Calculated properties

Q: What does r²SCAN+D3(BJ) give for BiSe2Cl4 (P-1)?
A: The formation energy is -0.77 eV/atom.

Q: What does PBEsol+DMFT give for a (101) surface slab of iron cobalt nitride (Fe<sub>6</sub>Co<sub>2</sub>N) (about 8 Å thick (on the ordered crystal's own axes))?
A: The calculated band gap is 0.00 eV.

Q: What does r²SCAN+rVV10 give for a 2D form of Bi<sub>3</sub>SbGa<sub>2</sub>Te<sub>9</sub> (Cm, no. 8) (1 layer) (remark: doubtful)?
A: The electron affinity is 4.63 eV.

Task: estimate the DFT-PBEsol result for the (1 0 0) surface of terbium copper antimonide (TbCuSb<sub>2</sub>) (P4/nmm, no. 129) (4.3 Å film).
Answer: mean distance to the nearest neighbour 2.741 Å, distance between the film's outermost nuclei 3.307 Å and shortest distance between two atoms 2.576 Å

Task: estimate the DFT (r2SCAN) result for Zr on the Sc site (site 2 of 2) in scandium indium gallium nitride (ScInGaN<sub>3</sub>) (P3m1, no. 156) (1 in 6).
Answer: substitution energy 1.05 eV

Task: estimate the HISS result for a neutral S vacancy defect in tavorite-type LiFeSO<sub>4</sub>F (32-atom cell) (remark: doubtful).
Answer: calculated widest gap near the Fermi level 3.246 eV and calculated gap between filled and empty levels 3.246 eV

Q: What does r²SCAN+SOC give for the (100) surface of K2LaReN4 (I-4) (6.1 Å film)?
A: The ionization energy is 2.75 eV.

Task: estimate the LAK result for a neutral H interstitial in Pt5AgSi (P4/mmm) (28-atom cell, from the pure elements) (remark: doubtful: it includes the strain energy of another functional's geometry).
Answer: formation energy 0.40 eV

Q: What does DFT-PBEsol give for the (1 1 0) surface of Ni (nickel) (Fm-3m, no. 225) (7.3 Å film)?
A: The work function is 4.58 eV.
Measurements on it find a work function of 5.04 eV (fcc, single crystal, (110) face, photoemission).

Q: What does MACE-MPA-0 (machine-learned potential) give for CaMoO<sub>4</sub> (calcium molybdenum oxide) (P2/c, no. 13)?
A: The volume is 13.5 Å³/atom.
As measured, CaMoO4 (I41/a) has a volume of 12.99 Å³/atom (298 K, diffraction).

Q: What does hybrid DFT (HSE06) give for the (11-20) surface of NiAs-type titanium(II) selenide (8.4 Å film) (remark: doubtful: it includes the strain energy of another functional's geometry)?
A: The surface energy is 0.96 J/m2.

Q: What does DFT (LDA) give for Zn substituting for Al in Zr3In2Al (P4/mmm) (1 in 4)?
A: The density of states within about 0.4 eV of the Fermi level is 0.710 states/eV per atom.

Task: estimate the PET-OMat-S (machine-learned potential) result for CoTi2Si2 (P4/mbm).
Answer: volume 13.8 Å³/atom

Task: estimate the DFT (LDA) result for neutral B in an interstitial position in Zr<sub>6</sub>N<sub>2</sub>O (Pnnm, no. 58) (36-atom cell).
Answer: density of states within about 0.4 eV of the Fermi level 0.642 states/eV per atom

Task: estimate the hybrid DFT (HSE06) result for a (11-20) surface slab of LiBr (lithium bromide) (about 8 Å thick, with Cl for the outermost Br).
Answer: ionization energy 8.04 eV

Q: What does hybrid DFT (HSE06) give for the (100) surface of SrTiO3 (P21/m) (10.8 Å film)?
A: The calculated smallest direct gap is 5.049 eV.
In the lab, bulk SrTiO3 (cubic perovskite, Pm-3m) shows a smallest direct gap of 3.77 eV (single crystal, 300 K, spectroscopic ellipsometry).

Task: estimate the MACE-MPA-0+D3(BJ) (machine-learned potential) result for rubidium silver chloride (RbAg<sub>2</sub>Cl<sub>3</sub>) (Immm, no. 71).
Answer: lowest optical phonon at the zone centre (negative if imaginary) 22.50 cm⁻¹

Task: estimate the DFT (r2SCAN) result for a neutral Se vacancy (next to 6 Sn) in SrSn2Se3 (P-3m1) (24-atom cell, from the pure elements).
Answer: formation energy 2.18 eV

Q: What does DFT (r2SCAN) give for a neutral Se vacancy defect (site 2 of 4) in CdHg<sub>4</sub>SSe<sub>4</sub> (Imm2, no. 44) (30-atom cell)?
A: The mean outward shift of the defect site's first shell of neighbours is -0.283 Å and the largest shift of a host atom is 1.055 Å.

Q: What does DFT (LDA) give for the (1 0 0) surface of plutonium copper silicide (PuCu<sub>2</sub>Si<sub>2</sub>) (I4/mmm, no. 139) (3.9 Å film) (remark: not the ground state)?
A: The density of states within about 0.2 eV of the Fermi level is 2.213 states/eV per atom, the spin polarisation near the Fermi level is 80.06 % and the largest spin moment on one atom is 4.972 μB.

Task: estimate the DFT-PBEsol result for the (100) surface of AgInS2 (Pmn21) (10.3 Å film).
Answer: electron affinity 4.76 eV

Task: estimate the LDA+SOC result for InSiTe<sub>3</sub> (P-31m, no. 162).
Answer: calculated gap between filled and empty levels 0.190 eV

Q: What does DFT-PBEsol give for Sc4TiMnNi6 (P-3m1)?
A: The energy of mixing from Sc2MnNi3 and Sc2TiNi3 in the P63/mmc structure is 6.148 meV/atom.

Q: What does hybrid DFT (HSE06) give for a neutral Se antisite on the Sn site (site 2 of 2) in cadmium tin selenide (CdSn<sub>3</sub>Se<sub>4</sub>) (R-3m, no. 166) (32-atom cell)?
A: The calculated widest gap near the Fermi level is 0.248 eV and the calculated gap between filled and empty levels is 0.248 eV.